First-principles data

According to r2SCAN, TlAuS2 (thallium gold sulfide) [P4bm] has an E_form of -0.25 eV per atom.
According to a learned potential, which relaxed it where DFT didn't, K2Na12Cd2O9 (potassium sodium cadmium oxide) [I-4m2] has a volume V from ML-potential-only geometry optimization of 14.67 Å³ per atom, a ML-potential formation energy at its own relaxed geometry of -1.334 eV per atom and an energy above hull after MLIP-only relaxation of 70 meV/atom.
At the DD-r²SCANH with spin-orbit coupling level, GaSe [C2/m] shows a calculated electronic band gap of 2.69 eV. As measured, GaSe (phase not stated) has a band gap of 2.03 eV.
At the r²SCAN+rVV10 level, Ag2PdBr4 [P21/c] shows a magnetic moment per atom of 0.00 μB/atom.
At the HSE06 level, tetragonal silver monoiodide shows a calculated Eg^dir of 2.38 eV. Measurements on AgI (wurtzite, P63mc) find a band gap of 2.8 eV (300 K).
At the HSE06 level, BeThO3 (beryllium thorium oxide) [R-3c] shows a calculated Eg^dir of 6.17 eV.
According to r2SCAN, KAg2F7 (potassium silver fluoride) [C2] has a magnetic moment per atom of 0.00 μB/atom.
According to r2SCAN, α-quartz silicon(IV) oxide has a magnetic moment per atom of 0.00 μB/atom.
According to r2SCAN, scandium orthoaluminate (ScAlO3) [R3c] has a volume of 9.8 Å³ per atom. When ScAlO3 (Pnma) is measured, the volume is 9.30 Å³/atom (293 K, diffraction).
According to rev-vdW-DF2, Cs3ScBr6 (cesium scandium bromide) [R-3] has a D_calc of 3.76 g/cm3 and an energy above the convex hull of competing phases of 41 meV/atom.
According to HSE06, sodium lithium carbonate (NaLiCO3) [P-6] has a volume of 10.9 Å³ per atom. As measured, NaLiCO3 (P1) has a volume of 10.78 Å³/atom (295 K, diffraction).
According to r²SCAN+rVV10, PrHfAs [P4/nmm] has a volume of 23.6 Å³ per atom.
According to PBE, Na2CN2 [C2/m] has a D_calc of 2.13 g/cm3, an energy above the convex hull of competing phases of -134 meV/atom and a cohesive energy (E_coh) of 4.56 eV per atom.
At the r²SCAN+D4 level, silyl chloride (SiH3Cl) [Cmc21] shows a D_calc of 1.38 g/cm3 and an energy above the convex hull of competing phases of -4 meV/atom.
At the r2SCAN level, YNiPt2 intermetallic [Cmcm] shows a volume of 17.0 Å³ per atom.
At the r²SCAN+rVV10 level, FeSr2O3Cl [P4/nmm] shows an E_form of -2.69 eV per atom.
According to r2SCAN, MnCo2PtN (manganese cobalt platinum nitride) [P4/mmm] has a volume of 11.4 Å³ per atom.
According to r2SCAN, Pb2NiF6 (lead nickel fluoride) [I4/mmm] has a magnetic moment per atom of 0.00 μB/atom.
At the r²SCAN+U level, LuAc2WO6 [P21/c] shows a D_calc of 10.24 g/cm3.
According to r2SCAN, Li4FeNiSi6 [P-3m1] has a volume of 13.3 Å³ per atom.
At the PBE level, dipalladium trioxide (Pd2O3) [Cmmm] shows a D_calc of 7.38 g/cm3, an energy above the convex hull of competing phases of -6 meV/atom, a cohesive energy (E_coh) of 3.76 eV per atom and a D(EF) of 0.36 per eV per atom.
At the r²SCAN+rVV10 level, Lu2HfH2O4 [P42/nmc] shows a volume of 11.3 Å³ per atom.
At the PBE level, LuIn3Cl6 (lutetium indium chloride) [R3] shows a D_calc of 3.51 g/cm3, an energy above the convex hull of competing phases of -8 meV/atom and a cohesive energy (E_coh) of 3.41 eV per atom.
At the r2SCAN level, YAuSi (yttrium gold silicide) [P-6m2] shows a shear modulus μ of 49 GPa and an elastic modulus of 127 GPa.
At the r2SCAN level, Ca2YSbO6 [P21/c] shows a D_calc of 4.91 g/cm3, an energy above the convex hull of competing phases of -31 meV/atom and a cohesive energy (E_coh) of 5.73 eV per atom.
According to r2SCAN, LiTi2Cu4In intermetallic [R-3m] has a volume of 14.0 Å³ per atom.
According to r²SCAN+U, Ba3Fe4MoO12 (barium iron molybdenum oxide) [P1] has a D_calc of 4.59 g/cm3 and an energy above the convex hull of competing phases of 22 meV/atom.
According to HSE06, AuS2I [C2/m] has a calculated electronic band gap of 0.80 eV.
At the r2SCAN level, CsAgBr3 (cesium silver bromide) [Pm-3m] shows a volume of 31.8 Å³ per atom.
According to r²SCAN+U, RbFeS2O8 [C2/m] has a volume of 15.5 Å³ per atom.
According to PBE, AcPt intermetallic [Pnma] has a magnetic moment per atom of 0.00 μB/atom.
According to r2SCAN, Lu2YPt2 intermetallic [C2/m] has a volume of 23.3 Å³ per atom.